Ca3Pd4Ge4 (Immm) by r²SCAN -> mass per unit volume 6.20 g/cm3, energy relative to competing phases 26 meV atom⁻¹, cohesive energy (E_coh) 4.25 eV/atom, DOS at the Fermi level 0.41 per eV per atom
α-Sr2VO4, double counting: following, kelvin: 600 by r2SCAN+DMFT at 600 K -> magnetic-ion contribution to the states at the poorer edge of the DMFT gap (0 if there is no gap or a wide band sets it) 0.00 %
olivine-type Mg2SnS4 by Boltzmann equation in r2SCAN -> proportion of κ_L due to wave-like phonon tunnelling at room temperature (Boltzmann equation, r2SCAN) 10.58 %, κ_L,max/κ_L,min at room temperature (r2SCAN, BTE) 1.83, smallest eigenvalue of the κ_L tensor at room temperature (r2SCAN-BTE) 1.92 W m⁻¹ K⁻¹, average frequency-normalised phonon linewidth at room temperature (Boltzmann transport, r2SCAN) 2.22 %, average κ_L (r2SCAN, 300 K) 2.76 W m⁻¹ K⁻¹
NiAlO3 (P-1) by r²SCAN -> ΔE_f -2.11 eV/atom
Zn4Si2O7(OH)2·H2O (Imm2) by r²SCAN -> mass per unit volume 3.48 g/cm3, energy relative to competing phases 14 meV atom⁻¹, cohesive energy (E_coh) 4.51 eV/atom; vs observed: density = 3.5 g/cm³ (hemimorphite, specific gravity of mineral)
Li2SnSe3 (Cmc2_1) by r2SCAN+rVV10 -> theoretical E_g (direct) 1.18 eV
hexagonal lithium peroxide by PBE0 -> mean atomic volume 8.0 Å^3/atom; vs observed: volume = 8.37 Å³/atom (diffraction)
NaScTe2 (R-3m) by PBEsol, with HSE06's band energies -> m*_DOS,h (HSE06 bands) 0.45 mₑ, μ_e ⊥ c (tetragonal, trigonal or hexagonal) 58 cm²/Vs, μ(m*_DOS/m_0)^(3/2) for electrons 110 cm²/Vs, electron mobility along [001] (tetragonal) or [0001] (trigonal or hexagonal) 34 cm²/Vs
bismuth monotelluride (P-3m1) by r2SCAN+D4 -> mass per unit volume 7.91 g/cm3, energy relative to competing phases 3 meV atom⁻¹, DOS at the Fermi level 0.02 per eV per atom; vs observed: density = 8.16 g/cm³ (tsumoite, hexagonal)
Y3ZrPd12 (P4/mmm) by r²SCAN -> mean atomic volume 16.9 Å^3/atom
aluminum arsenite (R-3) by PBE0 -> static ε_r 5.6
NaCaMnO4 (Cmcm) by r2SCAN+U with independent particles and r2SCAN+U's gap -> difference in optical absorption threshold between polarizations 0.03 eV, ε_∞ (IPA) 4.14, absorption coefficient at 589 nm 0.00 per μm, theoretical maximum solar cell efficiency for a film 50 nm thick 6.9 %
Ta2Nb2C3 (R-3m), spin-orbit: if heavy by the Boltzmann equation for a metal (on r2SCAN's electron-phonon coupling, with PBEsol's spin-orbit correction) -> resistivity due to electron-phonon scattering at room temperature 28.04 μΩ-cm, minimum over directions of the phonon-limited resistivity ρ at room temperature (r2SCAN, with SOC correction if any) 22.97 μΩ-cm, r2SCAN electrical resistivity anisotropy ratio (max/min, including any SOC correction) 2.19, electron mean free path λ at room temperature (r2SCAN, with any SOC correction) 7.7 nm, Drude relaxation time at room temperature (r2SCAN, with any spin-orbit correction) 13.5 fs, r2SCAN square-wire resistivity ρ (w = 8 nm, T = 300 K, any SOC correction included) 41.8 μΩ-cm
Ga2Sn3Bi2 (Pnnm) by r2SCAN+rVV10 -> incompressibility 43 GPa
Gd3As2Te (P-3m1) by Boltzmann equation in r2SCAN -> proportion of κ_L due to wave-like phonon tunnelling at room temperature (Boltzmann equation, r2SCAN) 0.71 %, average frequency-normalised phonon linewidth at room temperature (Boltzmann transport, r2SCAN) 0.43 %
La2OSe2 (P21/c) by strained cells' stresses (r2SCAN+rVV10) -> longitudinal elastic modulus (AMSET input) 120 GPa
PdGe2 (Pnnm) by anisotropic Eliashberg theory in r2SCAN -> anisotropic Eliashberg T_c (r2SCAN, with any spin-orbit correction) 0.8 K
Fe3Ni(001) surface (Cmmm) by r²SCAN -> surface energy γ 2.45 J m⁻²
CuPS (Pnma) by HSE -> theoretical band gap 0.50 eV
NdMo6Te8 (R-3), compare: mixture by GGA-PBEsol (remark: 4f levels left out) -> V_0 (PBEsol) 23.97 Å^3/atom, PBEsol formation energy -0.398 eV/atom
PN5S3F2 (R3m) by r2SCAN+rVV10 -> shear elastic modulus 8 GPa, Young modulus 20 GPa
Ca3GdTe4 (Pmmm) by r²SCAN -> incompressibility 44 GPa
SrZnGa (Imm2) by r²SCAN -> ΔE_f -0.43 eV/atom
pyrochlore thulium stannate(110) surface by r²SCAN -> surface energy γ 2.06 J m⁻²
wurtzite indium phosphide (P6_3mc) by Boltzmann equation in the hybrid HSE06 -> coherence fraction κ_C/κ_L at room temperature (HSE06, BTE) 0.05 %, lattice thermal conductivity anisotropy ratio κ_max/κ_min at room temperature (BTE, HSE06) 1.01, lowest directional lattice thermal conductivity at room temperature from the Boltzmann transport equation with HSE06 70.41 W m⁻¹ K⁻¹, average fractional linewidth Γ/ω at room temperature from the HSE06 phonon BTE 0.24 %, HSE06 lattice thermal conductivity κ_lat at room temperature, averaged over x, y and z 70.6 W m⁻¹ K⁻¹; vs observed: InP (zincblende, F-43m): thermal conductivity = 70 W/(m K) (298 K)
fluorite-type PtGa2 (Fm-3m) by r²SCAN -> incompressibility 135 GPa
GaAlAsP (R3m) by r²SCAN -> energy relative to competing phases 16 meV atom⁻¹, cohesive energy (E_coh) 3.76 eV/atom
AlGeSe (R-3m) by HSE -> theoretical E_g (direct) 1.41 eV
MgS (F-43m) by a learned potential, harmonic, on a structure that the potential relaxed and DFT didn't -> lowest Γ-point optical phonon frequency from a machine-learned potential (negative if imaginary) 343 cm^-1, highest Γ-point phonon frequency without LO-TO splitting (machine-learning potential) 343 cm^-1, phonon ω_min over cell-doubling q (ML potential, < 0 if imaginary) 88 cm^-1, most negative phonon frequency (MLIP, 0 if no imaginary modes) 0 cm^-1, highest phonon wavenumber calculated with a machine-learning force field 450 cm^-1, average phonon frequency from a machine-learning interatomic potential 255 cm^-1; vs observed: MgS (Fm-3m): highest zone-centre phonon = 240 cm⁻¹ (infrared spectroscopy)
InAl2P3 (Imm2) by DD-r2SCANH with spin-orbit coupling -> theoretical band gap 2.41 eV
3C-gallium phosphide by derived from AMSET without the carriers' screening of phonons (r2SCAN's bands fitted to HSE06's, with spin-orbit coupling), and from the phonons' Boltzmann equation (r2SCAN) -> dimensionless figure of merit at 600 K, optimised over electron concentration, with the phonon thermal conductivity scaled from 300 K 0.069
Sr2MnAs2 (Ibam) by r2SCAN+rVV10, at 300 K with vibrations -> phonon-corrected volume V at room temperature from the r2SCAN meta-GGA 27.26 Å^3/atom